Calculated properties

r2SCAN meta-GGA run on Ir2NbO24Sr7Ti6 (P1) (remark: the magnetic order is undecided) finished: maximum local magnetic moment = 0.45 μB, saturation magnetization = 0.02 T, min(E_non-FM) − E_FM = 0.0 meV per magnetic atom
r2SCAN meta-GGA run on NbSi10W4 (I4/mmm) finished: formation enthalpy = -0.3 eV/atom
HSE06 hybrid DFT run on MgZn3O4 (Pmn21) finished: calculated smallest direct gap = 3.19 eV, theoretical density = 4.96 g/cm^3, energy relative to competing phases = 18 meV per atom; vs observed: MgZn3O4 (alloy, P63mc): band gap 3.83 eV (film, optical absorption)
r2SCAN meta-GGA run on Li2Sc3Pt3 (P63/mcm), (0001) surface finished: E_surf = 1.2 J/m2
r2SCAN meta-GGA run on Ga2GeN4Zn (Pmn21) finished: theoretical density = 6.07 g/cm^3, energy relative to competing phases = -1 meV per atom, cohesion energy = 4.24 eV/atom
r2SCAN0 run on Ca23CrO32Zr4 (P2/m) (remark: the magnetic order is undecided) finished: net magnetic moment μ = 0.1 Bohr magnetons per atom
r2SCAN meta-GGA run on Fe6Sn6Zr (10-11) (P6/mmm) finished: WF = 4.4 eV
r2SCAN+rVV10 run on GeLi2S3TeZn (P1) finished: theoretical density = 3.58 g/cm^3, energy relative to competing phases = 31 meV per atom, cohesion energy = 3.49 eV/atom
r2SCAN meta-GGA run on Cu9Au5 (R-3m), (01-12) surface finished: E_surf = 1.1 J/m2
r2SCAN meta-GGA run on NSn3Zr5 (21-32) (P63/mcm) finished: WF = 3.6 eV
r2SCAN+rVV10 run on SrSn3Se4 (Pm), (111) surface finished: E_surf = 0.5 J/m2
HSE06 hybrid DFT run on As2STe2 (R-3m) finished: calculated smallest direct gap = 1.09 eV, calculated E_g^SOC = 0.83 eV
RPBE run on CHf2P (10-10) (P63/mmc) finished: adsorption energy of atomic hydrogen at the GGA-RPBE level = -0.077 eV
HSE06 hybrid DFT run on orthorhombic perovskite InLaO3 finished: calculated band gap E_g = 4.3 eV
r2SCAN meta-GGA run on Ag13In2 (P-1) finished: theoretical density = 10.11 g/cm^3, energy relative to competing phases = 8 meV per atom, cohesion energy = 2.83 eV/atom, electronic density of states at the Fermi level N(E_F) = 0.27 per eV per atom
r2SCAN meta-GGA run on L10 IrV finished: formation enthalpy = -0.6 eV/atom
r2SCAN meta-GGA run on alpha-CW2 (01-11) (P-3m1) finished: WF = 4.5 eV; vs observed: CW2 (phase not stated): work function 4.58 eV (Richardson constant 190 A/cm2K2)
r2SCAN meta-GGA run on Ag8Ga7SbO16 (R-3m), (0001) surface finished: E_surf = 0.4 J/m2
r2SCAN meta-GGA run on MnOSbSm (P4/nmm) (remark: 4f moments left out) finished: maximum local magnetic moment = 4.01 μB, saturation magnetization = 0.00 T, min(E_non-FM) − E_FM = -348 meV per magnetic atom
r2SCAN meta-GGA run on CuCd2AlS4 (I-42m), (110) surface finished: E_surf = 0.5 J/m2
DD-r2SCANH with spin-orbit coupling run on ordered CuGaTe1.5S0.5 (C2) finished: calculated band gap E_g = 1.3 eV
HSE06 hybrid DFT run on Cu2GeSe2Te (Imm2) finished: calculated smallest direct gap = 0.62 eV
r2SCAN meta-GGA run on InScZn (P63mc) finished: formation enthalpy = -0.5 eV/atom
HSE06 hybrid DFT run on Na2O2Sr (P-3m1) finished: calculated smallest direct gap = 4.34 eV, calculated E_g^SOC = 4.32 eV
HSE06 hybrid DFT run on AgO4ScSr2 (P4/mmm) finished: calculated band gap E_g = 3.2 eV
r2SCAN meta-GGA run on Hf5Sn2 (Cmcm) finished: rigidity modulus = 43 GPa, elastic modulus = 115 GPa
the study of adsorption in the RPA (on RPBE's orbitals and r2SCAN's structures) run on Ag6CaY5 (010) (Cmmm), sites: 1 finished: H2O adsorption energy (RPA) = -0.86 eV, NH3 adsorption energy (RPA) = -1.01 eV, ΔΔE_ads(H2O − NH3) at the RPA level = 0.15 eV
r2SCANh run on Co3Mo3N (Fd-3m) finished: formation enthalpy = -0.1 eV/atom
r2SCAN meta-GGA run on BaO6V2 (010) (C222) (remark: a learned potential puts a cut that couldn't be used 0.23 J/m² lower) finished: semi-local DFT electron affinity (EA) = 5.20 eV, ionisation energy I at the semilocal level = 8.50 eV
r2SCAN meta-GGA run on Al2DySi2 (P-3m1) finished: theoretical density = 4.55 g/cm^3, energy relative to competing phases = -6 meV per atom, electronic density of states at the Fermi level N(E_F) = 0.30 per eV per atom
r2SCAN meta-GGA run on In2S4Te (I4/m) finished: net magnetic moment μ = 0.0 Bohr magnetons per atom
r2SCAN meta-GGA run on MnPt (P4/mmm) finished: net magnetic moment μ = 0.0 Bohr magnetons per atom